Simulation summary

Within HSE06+D3, orthorhombic Bi2O5Te (space group No. 39) is found to have an atomic volume of 16 Å3/atom. Experiment gives it a volume of 16.48 Å³/atom (diffraction).

Within r²SCAN+rVV10, trigonal CdGeTeO6 (space group No. 149) is found to have an atomic volume of 12 Å3/atom.

Sr5Cu2O8 (space group I4/mmm) was studied in DFT-r2SCAN, where its atomic volume equals 14 Å3/atom.

orthorhombic GaNi3Ce4 (space group No. 25) was studied in DFT-r2SCAN, where its atomic volume equals 22 Å3/atom.

Within r²SCAN+U, triclinic Ni5Na4O10 (space group No. 2) is found to have an atomic volume of 10 Å3/atom.

Within r²SCAN+rVV10, hexagonal Al3Ga2Ca2Ba (space group No. 194) is found to have an atomic volume of 24 Å3/atom.

Within DFT-r2SCAN, Nb3Ru4Zn (space group P4/mmm) is found to have an atomic volume of 15 Å3/atom.

2H-WS2 (space group P63/mmc) was studied in r²SCAN+D4, where its atomic volume equals 18 Å3/atom. Experiment gives it a volume of 17.68 Å³/atom (diffraction).

Within r²SCAN0, triclinic LiCa7O16 (space group No. 1) is found to have an atomic volume of 12 Å3/atom.

Within r²SCAN+rVV10, Mg2ZnTe3 (space group Cc) is found to have an atomic volume of 32 Å3/atom.

Be7Cd8SnGe16P32 (space group I-4) was studied in HSEsol, where its atomic volume equals 20 Å3/atom.

SmHfF7 (space group P21) was studied in DFT-r2SCAN, where its atomic volume equals 16 Å3/atom.